Simulation summary

Calculations on trigonal HgSb2O6 [P-31m] with HSE06 yield a calculated smallest direct gap of 2.91 eV and a calculated E_gap with SO coupling of 2.08 eV.
Calculations on ilmenite-type NiMnO3 with r2SCANh yield a calculated smallest direct gap of 3.06 eV, a mass density of 5.78 g/cm3 and an energy above the convex hull of competing phases of -47 meV atom⁻¹. Experiment gives NiMnO3 (rhombohedral, R-3) a band gap of 2.2 eV (nanostructure, UV-visible absorption).
Calculations on orthorhombic NbVO5 [Pnma] with HSE06 yield a calculated smallest direct gap of 3.98 eV.
Calculations on Be2Ga2Al4O11 [C2/c] with r²SCAN yield a calculated smallest direct gap of 5.43 eV.
With HSE06, we obtain for Cs2CaF4 [I4/mmm] a calculated smallest direct gap of 8.35 eV.
Calculations on triclinic (SF6)(F2) [P-1] with HSE06 yield a calculated smallest direct gap of 6.95 eV.
Calculations on sulvanite-type copper tantalum sulfide with HSE06 yield a calculated smallest direct gap of 3.48 eV, a calculated E_gap with SO coupling of 2.93 eV, a mass density of 4.78 g/cm3 and an energy above the convex hull of competing phases of -88 meV atom⁻¹. Measurements on Cu3TaS4 (P-43m) find a band gap of 2.83 eV (powder, optical spectroscopy).
With HSE06, we obtain for monoclinic Zr2Sb2O7 [C2/c] a calculated smallest direct gap of 3.07 eV.
With HSE06, we obtain for tetragonal KBaMg3As3 [P4/nmm] a calculated smallest direct gap of 1.63 eV.
Calculations on rhombohedral Sc2Te3 (scandium sesquitelluride) [R-3m] with HSE06 yield a calculated smallest direct gap of 1.96 eV and a calculated E_gap with SO coupling of 0.89 eV.
With HSE06, we obtain for RuOs2Te6 [Pbca] a calculated smallest direct gap of 0.48 eV and a calculated E_gap with SO coupling of 0.34 eV.
Calculations on orthorhombic Sr2PbO4 (strontium orthoplumbate) [Pbam] with HSE06 yield a calculated smallest direct gap of 2.83 eV. In the lab, Sr2PbO4 (Pbam) shows an optical gap of 1.75 eV (roughly, at room temperature, by diffuse reflectance, on a powder).